chalcopyrite CuInSe2 [I-42d], (110) surface, 4.2 Å film / DFT-LDA / calculated VBM–CBM gap: 1.2 eV [expt.: bulk CuInSe2 (I-42d): band gap 1.04 eV (298 K)]
KNaTeO3 [P3, #143] / DFT (PBE) / calculated VBM–CBM gap: 3.5 eV
Fe2Ni2AsP [R-3m] / DFT (PBEsol) / calculated VBM–CBM gap: 0.0 eV
zincblende AlP(110) surface, t_film = 7.7 Å / HSE06 hybrid DFT / calculated VBM–CBM gap: 2.1 eV [expt.: bulk AlP (F-43m): band gap 2.45 eV (300 K, indirect)]
CsInI2 [P-3m1, #164] / HSE06@PBE / calculated VBM–CBM gap: 3.0 eV
Li2AuP(0001) surface [P6_3/mmc, #194], t_film = 11.7 Å / DFT-LDA / calculated VBM–CBM gap: 0.0 eV
GaH3 [Fd-3m, #227] / HSE06@PBE / calculated VBM–CBM gap: 1.2 eV
TiNiS2 [Imm2], (010) surface, 5.6 Å film / r2SCAN meta-GGA / calculated VBM–CBM gap: 0.0 eV
RuNiGe2 [Pmc21], (010) surface, 18.5 Å film / DFT (PBEsol) / calculated VBM–CBM gap: 0.0 eV
tetragonal HfO2(100) surface, t_film = 5.3 Å / HSE06@PBE / calculated VBM–CBM gap: 4.2 eV [expt.: bulk HfO2 (phase not stated): band gap 5.65 eV (300 K)]
lautite (CuAsS) [Pnma, #62], (001) surface, t_film = 5.4 Å / DFT (PBEsol) / calculated VBM–CBM gap: 0.0 eV
Si3H, sheet / HSE06@PBE / calculated VBM–CBM gap: 1.5 eV
HgZn4Se3Te2 [R3m], (11-20) surface, 8.3 Å film / DFT (PBEsol) / calculated VBM–CBM gap: 1.4 eV
K2PdBr4 [P4/mmm] / DFT-LDA / calculated VBM–CBM gap: 1.1 eV [expt.: optical gap 1.82 eV (single crystal, 8 K, optical absorption)]
SnSi2Ge3(010) surface [Imm2, #44], slab thickness 18.0 Å, H-passivated / DFT (PBEsol) / calculated VBM–CBM gap: 0.4 eV
ordered LiZnAs0.5P0.5 [P-4m2, #115] / r2SCAN meta-GGA / calculated VBM–CBM gap: 1.3 eV